First-principles data

When hexagonal perovskite RbNiCl3 (uniaxially strained by -1% along [0001]) is calculated with DFT (r2SCAN), the max. atomic spin moment m_s is 1.571 μB, the E_strain is 0.608 meV per atom and the uniaxial stress (+ tensile, − compressive) is -0.606 GPa. In the lab, unstrained RbNiCl3 (P63/mmc) shows an ordered moment of 1.3 μB (for Ni, at a low temperature, by neutron scattering).